TiAl3-type Pd3In (+2% isotropic strain within the (110) plane) was studied in PET-OMAD-S (machine-learned potential) (remark: without LO-TO splitting), where its highest phonon wavenumber at q = 0 (without LO–TO splitting) equals 192 1/cm. Within PET-MAD-S 1.6 (machine-learned potential), c-boron arsenide (-1.5% [001] uniaxial strain) (remark: without LO-TO splitting) is found to have a highest phonon wavenumber at q = 0 (without LO–TO splitting) of 682 1/cm. Experimentally, unstrained BAs (zinc blende, F-43m) has a highest zone-centre phonon of 697.7 cm⁻¹ (single crystal, Raman spectroscopy). Within PET-OMAD-S (machine-learned potential), Al3BP2As2 in Pmm2, No. 25 (remark: without LO-TO splitting) is found to have a highest phonon wavenumber at q = 0 (without LO–TO splitting) of 597 1/cm. BeZn2CdTe4 (beryllium zinc cadmium telluride) in P-42m, No. 111 (at the lattice parameters of BeMgZn2Te4) was studied in PET-OMat-S (machine-learned potential) (remark: without LO-TO splitting), where its highest phonon wavenumber at q = 0 (without LO–TO splitting) equals 407 1/cm. FrNa2AsS4 in I-42m, No. 121 (+1.5% isotropic strain within the (100) plane) was studied in DFT-PBEsol (remark: without LO-TO splitting), where its highest phonon wavenumber at q = 0 (without LO–TO splitting) equals 395 1/cm. LuScAu2O6 (lutetium scandium gold oxide) in P2/m, No. 10 (+3% isotropic strain within the (100) plane) was studied in PET-MAD-S 1.6 (machine-learned potential) (remark: without LO-TO splitting), where its highest phonon wavenumber at q = 0 (without LO–TO splitting) equals 732 1/cm. Within DFT-HSE06, Mg2SiSe4 in I-42m, No. 121 (remark: without LO-TO splitting) is found to have a highest phonon wavenumber at q = 0 (without LO–TO splitting) of 443 1/cm. Ag2ZnSiO4 in I-4, No. 82 was studied in DFT-r2SCAN (remark: without LO-TO splitting), where its highest phonon wavenumber at q = 0 (without LO–TO splitting) equals 885 1/cm. intermetallic Mn2CoAl in F-43m, No. 216 (+3% (110) biaxial strain, out-of-plane dimension fixed) was studied in DFT-r2SCAN (remark: doubtful: the run may have ended in a false, metastable or unconverged electronic or spin state; without LO-TO splitting), where its highest phonon wavenumber at q = 0 (without LO–TO splitting) equals 320 1/cm. Within DFT-PBEsol, ScZn4Al in F-43m (remark: without LO-TO splitting) is found to have a highest phonon wavenumber at q = 0 (without LO–TO splitting) of 285 1/cm. CuPtB2 in I-4m2 (at 4.5 GPa) was studied in PET-MAD-S 1.6 (machine-learned potential) (remark: without LO-TO splitting), where its highest phonon wavenumber at q = 0 (without LO–TO splitting) equals 987 1/cm. intermetallic ScTaMo4 in F-43m, No. 216 was studied in DFT-HSE06 (remark: without LO-TO splitting), where its highest phonon wavenumber at q = 0 (without LO–TO splitting) equals 350 1/cm.